{"formula": "fluorite-type SrCl2", "sg": "Fm-3m", "xc": "HSE06+D3(BJ)-ATM", "calculated band-gap energy [eV]": 6.75, "experiment": "band gap 7.5 eV (Cl K and L2)"}
{"formula": "hexagonal B₄N₃P", "sg": "P6̄m2", "xc": "HSEsol", "calculated band-gap energy [eV]": 0.39}
{"formula": "Cd5ZnS5Se", "sg": "P3m1", "case": "at 1 GPa", "xc": "HSE06@PBE", "calculated band-gap energy [eV]": 1.57}
{"formula": "CrPS4", "case": "sheet, -0.5% biaxial strain in its plane", "xc": "PBE", "calculated band-gap energy [eV]": 0.77}
{"formula": "Tl8C4Te2SeS", "sg": "R3m", "case": "+2% biaxial strain in the (11-20) plane", "xc": "HSE06", "remark": "doubtful: the step to a band edge, which was taken from another method's bands, may not hold here", "calculated band-gap energy [eV]": 0.00}
{"formula": "TiWN2", "sg": "P-6m2", "case": "on the lattice of HfWN2", "xc": "PBEsol", "calculated band-gap energy [eV]": 0.00}
{"formula": "In4Ga2P3As3", "sg": "Cm", "case": "+3.6% shear strain between [001] and [010]", "xc": "HSE06+D3(BJ)", "calculated band-gap energy [eV]": 0.96}
{"formula": "trigonal Ge₂As₂Te₅", "sg": "P3̄m1", "case": "biaxial ε_∥ = +1%, (0001) plane", "xc": "HSE06@PBE", "remark": "doubtful: the k-points may have missed a band edge, or a crossing of bands", "calculated band-gap energy [eV]": 0.51}